{"formula": "Al", "case": "(110) face, t_film = 5.7 Å", "experimental value": "work function = 4.3 eV (fcc, (110) face, ultraviolet photoemission)", "xc": "DFT-PBEsol", "work function [eV]": 4.21}
{"formula": "MnP-type PdSi", "sg": "No. 62", "case": "(001) face, t_film = 9.2 Å", "xc": "DFT-PBEsol", "density of states within about 0.2 eV of the Fermi level [states/eV per atom]": 0.450}